HSE06 predicts that C4 K2 N4 Pd1 in C2/m, No. 12 has a mean atomic volume of 21 Å³/atom. As measured, C4 K2 N4 Pd1 (P21/c) has a volume of 20.44 Å³/atom (diffraction). r2SCAN gives Na2RhSb in F-43m a mean atomic volume of 19 Å³/atom. HSE06+D3 predicts that Cl3 Sc1 in P6_3/mmc, No. 194 has a mean atomic volume of 28 Å³/atom. In the lab, Cl3 Sc1 (R-3) shows a volume of 26.11 Å³/atom (293 K, diffraction). r2SCAN gives Al3 Mg1 N5 Zr1 in R3m, No. 160 a mean atomic volume of 11 Å³/atom. r2SCAN gives Ba1 In2 Ir1 Pb2 in Pmma, No. 51 a mean atomic volume of 28 Å³/atom. rev-vdW-DF2 predicts that Al1 Cu1 Ge1 S4 in I-4, No. 82 has a mean atomic volume of 20 Å³/atom. r2SCAN gives Ba3 Cl2 In2 O5 in I4/mmm, No. 139 a mean atomic volume of 19 Å³/atom. Experiment gives it a volume of 18.64 Å³/atom (diffraction). r²SCAN+rVV10 predicts that Na4HgP2 in R-3m has a mean atomic volume of 26 Å³/atom. As measured, it has a volume of 26.32 Å³/atom (diffraction). r2SCAN gives Ba1 In2 Pt2 in I4/mmm, No. 139 a mean atomic volume of 24 Å³/atom. r2SCAN predicts that Pt1 Sc1 Sn1 in Pnma, No. 62 has a mean atomic volume of 20 Å³/atom. When Pt1 Sc1 Sn1 (P-62c) is measured, the volume is 19.13 Å³/atom (diffraction). r2SCAN gives Co1 N3 Th2 in Immm, No. 71 a mean atomic volume of 14 Å³/atom. HSE06+D3 gives Br1 H2 Li2 N1 in Cmm2, No. 35 a mean atomic volume of 12 Å³/atom. r2SCAN gives Tl2PdS2 in Pbam a mean atomic volume of 24 Å³/atom. r2SCAN predicts that Cu1 Mg2 O3 in C2/m, No. 12 has a mean atomic volume of 9 Å³/atom. HSE06 predicts that Ge1 Li8 O6 in C2, No. 5 has a mean atomic volume of 9 Å³/atom. As measured, Ge1 Li8 O6 (P63cm) has a volume of 9.37 Å³/atom (diffraction). r2SCAN gives Al1 Ba2 F1 Ga1 H9 in R3, No. 146 a mean atomic volume of 13 Å³/atom.